DFT results

* CaSiN2 (I-42d): r2SCAN average volume per atom 12.0 Å^3/atom; vs experiment: CaSiN2 (Pbca): volume = 12.11 Å³/atom (150 K, diffraction)
* HfTi2Sb (Cmcm), (001) surface, 7.8 Å film: MS-PBEl (remark: doubtful: it includes the strain energy of another functional's geometry) surface energy 1.83 J m⁻²
* Mg$_{2}$CdSe$_{3}$(010) surface (Cc, No. 9), t$_{film}$ = 19.0 Å: TASK VBM depth below vacuum 6.52 eV
* B82-Zr$_{2}$Al: rev-vdW-DF2 density of states within about 0.4 eV of the Fermi energy 0.968 states/eV per atom, G$_{VRH}$ 53.63 GPa, modulus of elasticity (Hill average) 137.4 GPa, elastic stiffness c11 177.5 GPa, elastic stiffness c12 88.09 GPa, elastic stiffness c13 54.20 GPa
* MnFe$_{3}$Ni(11-20) surface (R3m, No. 160), t$_{film}$ = 6.1 Å: HSE12s (remark: doubtful) E$_{vac}$ − E$_{F}$ 3.60 eV
* Ta$_{2}$PdAl$_{3}$ (P6$_{3}$/mmc, No. 194): rMS-RPBEl density of states within about 0.4 eV of the Fermi energy 0.384 states/eV per atom
* Ti$_{5}$VC$_{3}$N$_{3}$ (Pm, No. 6), neutral v$_\text{C}$ (next to 5 Ti and 1 V), vs. pure elements, 24 atoms/cell: r2SCAN defect formation energy 1.18 eV
* Ba$_{2}$ScO$_{4}$(100) surface (I4/mmm, No. 139), t$_{film}$ = 6.2 Å: WC density of states within about 0.2 eV of the Fermi energy 1.085 states/eV per atom
* TiNb$_{2}$Ge$_{2}$(100) surface (P4/mbm, No. 127), t$_{film}$ = 6.7 Å: r2SCAN surface energy 2.54 J m⁻²
* AlGaSiO$_{5}$ (Cmc2$_{1}$, No. 36): HSE06 theoretical band gap 6.06 eV
* Bi2ScLaO6 (No. 146), substitutional phosphorus impurity at the oxygen site (site 2 of 2), site fraction 1/24: MACE-MPA-0 (machine-learned potential) ΔE$_{sub}$ 4.98 eV
* Zn5CdS5Se (P2): HSE06 G$_{VRH}$ 30.16 GPa, modulus of elasticity (Hill average) 79.06 GPa, ΔH$_{mix}$ relative to Zn$_{6}$S$_{5}$Se (C222) and Cd$_{6}$S$_{5}$Se (C222) 8.665 meV/atom, ν (Hill average) 0.311, polycrystalline longitudinal sound velocity 4.995 km s⁻¹, S-wave velocity of the polycrystalline material 2.617 km s⁻¹
* SrZnGe (P-6m2, No. 187): HSE06 theoretical band gap 0.00 eV
* Ti$_{2}$W$_{2}$N$_{3}$ (I4/mmm, No. 139), P$_\text{N}$ (next to 4 Ti and 2 W), 1 out of 15: r2SCAN a 4.279 Å, lattice constant c 8.422 Å, ⟨d⟩ from the doped site to its 6 NNs 2.286 Å, lattice volume change on a per-atom basis 3.233 %
* AgCuFe2O4 (P-6m2), neutral O vacancy (3-fold site), 32-atom cell: PBEsol (remark: doubtful: it relaxed to a cell whose proportions differ from the given one's by over 8%) density of states within about 0.4 eV of the Fermi energy 0.683 states/eV per atom, spin polarisation of the electronic states near the Fermi level -60.35 %, total spin magnetic moment of the cell 10.22 Bohr magnetons, maximum local spin moment 1.548 Bohr magnetons
* ZrRu6P4 (P-6m2), neutral Ru vacancy (4-fold site), 33-atom cell: AM05 density of states within about 0.4 eV of the Fermi energy 0.469 states/eV per atom
* LaPo (Fm-3m), neutral Po interstitial, 32-atom cell: r2SCAN density of states within about 0.4 eV of the Fermi energy 0.740 states/eV per atom
* ZrPS(100) surface (P4/nmm, No. 129), t$_{film}$ = 7.1 Å: r2SCAN VBM depth below vacuum 4.79 eV
* Zr$_{2}$PdNi$_{3}$In$_{2}$ (P-4m2, No. 115), neutral Zr$_\text{In}$, 32-atom host supercell: r²SCAN+rVV10 density of states within about 0.4 eV of the Fermi energy 0.640 states/eV per atom
* Sc4IrPd3 (P4/mmm), neutral Pd-on-Sc antisite (next to 8 Pd and 6 Sc), 32-atom cell: PBEsol density of states within about 0.4 eV of the Fermi energy 0.618 states/eV per atom
* IrAgCu$_{6}$ (P4/mmm, No. 123), neutral V$_\text{Cu}$ (next to 2 Ag, 8 Cu and 2 Ir), vs. pure elements, 32 atoms/cell: PET-MAD-S 1.6 (machine-learned potential) defect formation energy 1.29 eV
* Ti3Fe4P4 (Immm), V substituting for Ti (6-fold site), 1 in 9: GAM density of states within about 0.4 eV of the Fermi energy 0.789 states/eV per atom
* Nb$_{3}$VAu$_{2}$ (Amm2, No. 38): TPSS theoretical band gap 0.00 eV
* Ti4AgC3 (P63/mmc), B substituting for C (site 2 of 2), 16.7% B: PBEsol density of states within about 0.4 eV of the Fermi energy 0.533 states/eV per atom
* LiSnS$_{2}$ (R-3m, No. 166), neutral Li$_\text{i}$, 28-atom host supercell: PBEsol density of states within about 0.4 eV of the Fermi energy 0.289 states/eV per atom
* MgWO$_{4}$ (C2/c, No. 15), 2D slab, 1-layer-thick film: r²SCAN+rVV10 electron affinity (EA) 4.15 eV
* Cs$_{2}$Ca$_{2}$H$_{2}$Cl$_{3}$F (Fmmm, No. 69): MS0 average volume per atom 25.9 Å^3/atom
* Sb2Te5 (C2/m), sheet, 1 layer: HISS+SOC VBM depth below vacuum 5.60 eV
* RbNaMgO2 (C2/c): HSE06 theoretical band gap 4.22 eV
* AuCu$_{2}$Zn (P4/mmm, No. 123): HSE06 density of states within about 0.4 eV of the Fermi energy 0.245 states/eV per atom
* NiAuIn$_{2}$(10-10) surface (P-3m1, No. 164), t$_{film}$ = 3.6 Å: r2SCAN surface energy 0.90 J m⁻²
* famatinite-type Cu$_{3}$AsSe$_{4}$, Sb$_\text{Cu}$ (site 2 of 2), 1 out of 12: PBEsol density of states within about 0.4 eV of the Fermi energy 0.453 states/eV per atom